Simulation summary

Co$_{5}$MoPt$_{6}$ (space group Immm), under 6 GPa by PBEsol+DMFT → calculated band gap 0.0 eV
ordered In$_{0.5}$Ga$_{0.5}$P$_{0.25}$Sb$_{0.75}$ (space group P$\bar{4}$m2), at the lattice parameters of In$_{2}$Al$_{2}$PSb$_{3}$ by PET-OMat-S (machine-learned potential) → shear modulus (Hill average) 25.32 GPa, Young's modulus (Hill average) 63.83 GPa, elastic constant C11 84.63 GPa, elastic constant C12 16.94 GPa, elastic constant C13 32.61 GPa, elastic constant C33 66.36 GPa
Ba$_{2}$O$_{6}$TlV (space group R$\bar{3}$) by DD-r²SCANH → calculated smallest direct gap 3.163 eV
ZnTa$_{2}$O$_{6}$ (zinc tantalate) (space group P4$_{2}$/mnm), biaxially strained by +1.5% in the (100) plane, cell otherwise fixed by r²SCAN → mean distance to the nearest neighbour 2.010 Å, shortest distance from O to its first shell of neighbours 1.990 Å, longest distance from O to its first shell of neighbours 2.171 Å
Pb3CdSe2Te2 (space group R-3m), -0.75% biaxial strain in the (11-20) plane by GFN1-xTB (tight binding) → volume 28 Å³/atom
CoGeSr$_{2}$ (space group R3m) by r²SCAN → density of states within about 0.2 eV of the Fermi level 0.967 states/eV per atom, mean Fermi velocity 2.658 10⁵ m/s, Poisson's ratio (Hill average) 0.345
wadsleyite (magnesium orthosilicate) by PBEsol → onset of strong absorption (10 per μm) 6.202 eV, reflectance at 589 nm 7.808 %, refractive index at 589 nm 1.776, extinction coefficient at 589 nm 0.000, refractive index at 193 nm 2.055, extinction coefficient at 193 nm 0.176; vs observed: refractive index = 1.702 (β, polycrystal, at 589 nm, mean index, very fine-grained pseudo-isotropic sample)
BiCo$_{2}$F$_{9}$ (space group P321) by r²SCAN → formation energy -2.2 eV/atom
Au$_{3}$Ca$_{2}$Co (space group C2/m) by PBEsol+DMFT → largest lasting moment of a d shell in the paramagnet 0.739 μB, largest instantaneous moment of a d shell 1.484 μB, mass enhancement of the quasiparticles 1.716
MnPt (space group P4/mmm), +2.25% axial strain in the [100] direction by HSE06 → calculated band gap 0.0 eV; vs observed: unstrained MnPt (P4/mmm): band gap = 0 eV (metallic, no gap)
CaCrF$_{6}$ (space group R$\bar{3}$) by r²SCAN (remark: doubtful) → lattice constant a 5.277 Å; vs observed: a = 5.336, c = 14.153 Å (diffraction)
Cu$_{4}$GaY (space group Cmmm) by r²SCAN → volume 15 Å³/atom
TaS$_{2}$ (tantalum disulfide) (space group P4$_{2}$/mnm) by rVV10 → volume 21 Å³/atom; vs observed: TaS2 (Fmm2): volume = 35.06 Å³/atom (diffraction)
ordered Ga$_{0.25}$Sc$_{0.75}$N (space group Imm2) by PET-MAD-S 1.6 (machine-learned potential) → formation energy -1.7 eV/atom
Cs2RbTl3I6 (space group C2/m) by PBEsol → formation energy -1.2 eV/atom
hexagonal titanium diboride by MGGAC → density of states within about 0.2 eV of the Fermi level 0.133 states/eV per atom
Ga$_{3}$InNPSb$_{2}$ (space group Pmm2) by PET-OMAD-S (machine-learned potential) → shear modulus (Hill average) 23.58 GPa, Young's modulus (Hill average) 63.60 GPa, Poisson's ratio (Hill average) 0.349, Vickers hardness (empirical estimate) 3.561 GPa, longitudinal speed of sound in a polycrystal 4.218 km/s, transverse speed of sound in a polycrystal 2.033 km/s
C40 chromium disilicide (space group P6$_{2}$22), +0.5% axial strain in the [0001] direction by r²SCAN (remark: without LO-TO splitting) → highest zone-center phonon frequency 488 cm-1; vs observed: unstrained CrSi2 (P6422): highest zone-centre phonon = 456 cm⁻¹ (single crystal, 295 K, circularly polarised Raman)
Mn$_{3}$NiSi$_{4}$Y$_{2}$ (space group P$\bar{4}$m2) by PBEsol → bulk modulus 147 GPa
CsLi3Ta4O12 (space group Im-3) by PBEsol → lowest optical phonon at the zone centre (negative if imaginary) -30.31 cm⁻¹, mean electronic relative permittivity 5.861, long-wavelength refractive index (mean over directions) 2.421, birefringence (extraordinary less ordinary index) 0.000
Cd5S2Se2Te (space group P1) by PBEsol → formation energy -0.5 eV/atom
BiCs$_{4}$O$_{5}$Sb (space group Cm) by r²SCAN → lattice constant a 10.71 Å, lattice constant b 7.013 Å, lattice constant c 8.269 Å, density 5.106 g/cm³, mean distance to the nearest neighbour 2.361 Å, β of the conventional cell 99.26 °
CoGa$_{10}$La$_{2}$ (space group I4/mmm) by PBEsol → formation energy -0.5 eV/atom
AlPd$_{6}$Ta (space group P4/mmm), -1% axial strain in the [001] direction by r²SCAN → volume 15 Å³/atom
Co$_{2}$InNb$_{2}$ (space group P4/mbm) by MACE-MPA-0 (machine-learned potential) → formation energy -0.1 eV/atom
Fe$_{2}$Ga$_{2}$Ir$_{2}$VZr (space group P$\bar{4}$m2) by MACE-MPA-0 (machine-learned potential) (remark: without LO-TO splitting) → highest zone-center phonon frequency 215 cm-1
Al$_{7}$NiRh$_{2}$Ru$_{4}$ (space group C2/m) by HSE06 → calculated band gap 0.0 eV
AsK$_{2}$Li (space group Cmcm) by PBEsol → density 2.232 g/cm³, mean distance to the nearest neighbour 2.924 Å, lattice constant a 9.985 Å, lattice constant b 8.052 Å, lattice constant c 5.923 Å, mean distance from the As site to its 2 nearest neighbours 2.487 Å
Nb$_{5}$Ru (space group Cmmm), +1.5% shear, axes [001] and [100] by SevenNet-l3i5 (machine-learned potential) → energy relative to the unstrained cell 0.266 meV/atom, shear stress 0.322 GPa
Ag$_{5}$Zn$_{2}$ (space group I4/mmm) by MACE-MPA-0 (machine-learned potential) (remark: without LO-TO splitting) → highest zone-center phonon frequency 142 cm-1
LaTaO4 (space group Cmc21) by PBEsol → density 7.875 g/cm³, mean distance to the nearest neighbour 2.018 Å, lattice constant a 3.941 Å, lattice constant b 14.66 Å, lattice constant c 5.602 Å, shortest distance from Ta to another atom 1.902 Å; vs observed: a = 3.935, b = 14.757, c = 5.633 Å (diffraction, on the paper's own axes)
C3H6N8 (space group P-1), at 2 GPa by HSE06+D3(BJ) → calculated smallest direct gap 5.281 eV